Calculated properties

Within SevenNet-l3i5 (machine-learned potential), Pu2SOH2 (P-4m2) (remark: without LO-TO splitting) is found to have a highest zone-center phonon of 1027 cm⁻¹.
Within DFT (LDA), Zn6TeS5 (#157) is found to have an electron effective mass of 0.16 electron masses.
barium strontium chloride (Ba2SrCl6) (#189) was studied in r2SCAN+D3(BJ), where its hole mass (harmonic mean over directions) equals 1.265 m_e.
Within DD-PBE0, C7H7BrO4 (P-1) is found to have a calculated band gap of 5.38 eV.
aluminum lead niobium oxide (AlPb2NbO6) (#38) was studied in DFT-PBEsol, where its formation energy equals -2.25 eV per atom.
the Rh-Cu compound RhCu7 (#225) (+2% equibiaxial strain in (001), other strain components zero) was studied in PET-MAD-S 1.6 (machine-learned potential), where its energy relative to the unstrained cell equals 9.057 meV/atom and its mean in-plane stress, positive in tension equals 5.809 GPa.
Within PET-OMat-S (machine-learned potential), the Nb-W-Cr compound NbW4Cr5 (#123) is found to have a lowest optical phonon at the zone centre (negative if imaginary) of 54.94 cm⁻¹.
1T-tantalum ditelluride (#164) was studied in r2SCAN+rVV10, where its density of states within about 0.2 eV of the Fermi level equals 0.583 states/eV per atom, its mean Fermi velocity equals 5.116 10⁵ m/s, its shear modulus (Hill average) equals 23.67 GPa, its Young's modulus (Hill average) equals 57.76 GPa, its elastic constant C11 equals 107.6 GPa and its elastic constant C12 equals 20.38 GPa.
Within DFT-PBEsol, yttrium cobalt titanium oxide (Y2CoTiO6) (#148) is found to have a formation energy of -2.85 eV per atom.
PuRh2Si2 (I4/mmm) (+1% biaxial strain in the (100) plane) was studied in rVV10 (remark: not the ground state), where its magnetic moment equals 1.07 μB per atom.
Within DFT (r2SCAN), Sc3As2Se (P63/mmc) (on the lattice of Sc3As2Te) is found to have a calculated band gap of 0.00 eV.
DySH (#187) was studied in DFT-PBEsol, where its magnetic moment equals 1.66 μB per atom.
Within r2SCAN+rVV10, ZrTi2Pt2NiGe3 (P1) (P1 order with 50% unlike pairs) (remark: doubtful: it includes the strain energy of another functional's geometry) is found to have a formation energy of -0.91 eV per atom.
the Re-Co-Zn compound Re2Co3Zn (#164) was studied in SevenNet-0 (machine-learned potential) (remark: doubtful: this method may have relaxed the cell to another structure than the given one), where its volume equals 12.4 Å³ per atom.
Within MACE-MPA-0 (machine-learned potential), Hf2AlO (P63/mmc) is found to have a shear modulus (Hill average) of 59.93 GPa, a Young's modulus (Hill average) of 158.4 GPa, an elastic constant C11 of 196.4 GPa, an elastic constant C12 of 106.8 GPa, an elastic constant C13 of 129.2 GPa and an elastic constant C33 of 218.0 GPa.
Within DFT-PBEsol, the Hf-Cr-Ir compound HfCrIr6 (#123) is found to have a bulk modulus of 325 GPa.
PbBe3S3Se (Pmm2) was studied in B3PW91, where its calculated band gap equals 1.50 eV.
the Pt-Cu compound Pt7Cu (#225) was studied in EAM (force field), where its volume equals 14.5 Å³ per atom. When it is measured, the volume is 14.77 Å³/atom (diffraction).
Within MACE-MPA-0 (machine-learned potential), HfTi3Co2Au2 (Cm) is found to have a volume of 16.0 Å³ per atom.
Within DFT-PBEsol, Ni3P2 (P-4m2) is found to have a calculated band gap of 0.00 eV.
Within DFT-PBEsol, titanium phosphide (#225) is found to have a density of states within about 0.2 eV of the Fermi level of 0.631 states/eV per atom, a mean Fermi velocity of 5.254 10⁵ m/s, a shear modulus (Hill average) of 86.28 GPa, a Young's modulus (Hill average) of 216.8 GPa, an elastic constant C11 of 359.7 GPa and an elastic constant C12 of 42.46 GPa.
SnMo3S7Te (P3m1) was studied in PET-OMat-S+D3(BJ) (machine-learned potential), where its volume equals 19.2 Å³ per atom.
LaBi2O4Cl (#123) was studied in SevenNet-l3i5 (machine-learned potential), where its volume equals 18.3 Å³ per atom.
the Ta-Ag compound TaAg5 (#12) was studied in DFT (r2SCAN), where its density equals 11.59 g/cm³, its mean distance to the nearest neighbour equals 2.802 Å, its lattice constant a equals 9.666 Å, its lattice constant b equals 2.802 Å, its lattice constant c equals 8.483 Å and its β of the conventional cell equals 116.1 °.
Within DFT (r2SCAN), RbCd2Zn2As3 (P-4m2) is found to have a hole mass (harmonic mean over directions) of 0.479 m_e.
Within DFT-PBEsol, calcium zinc oxide (CaZnO2) (#59) is found to have a lowest optical phonon at the zone centre (negative if imaginary) of -128.4 cm⁻¹.
Sc3NiZn2 (P4/mmm) was studied in PBEsol+DMFT, where its calculated band gap equals 0.00 eV.
zirconium nitride (Zr4N) (#221) was studied in DFT (r2SCAN), where its density of states within about 0.2 eV of the Fermi level equals 0.794 states/eV per atom, its shear modulus (Hill average) equals 72.97 GPa, its Young's modulus (Hill average) equals 185.9 GPa, its elastic constant C11 equals 208.0 GPa, its elastic constant C12 equals 101.7 GPa and its elastic constant C44 equals 90.21 GPa.
Within HSE06+D3(BJ), CaBi2S4 (R-3m) is found to have a formation energy of -1.04 eV per atom.
Within rev-vdW-DF2, Nb2SSeTe2 (#156) (ordered, space group P3m1, 27% unlike pairs) is found to have a volume of 23.6 Å³ per atom.
Within hybrid DFT (HSE06), Mg4SSe2Te (#160) is found to have a calculated band gap of 2.32 eV.
layered perovskite Sr2VO4 (-1% (100) biaxial strain) was studied in DFT (r2SCAN), where its volume equals 13.0 Å³ per atom. Measurements on unstrained Sr2VO4 (I4/mmm) find a volume of 13.22 Å³/atom (diffraction).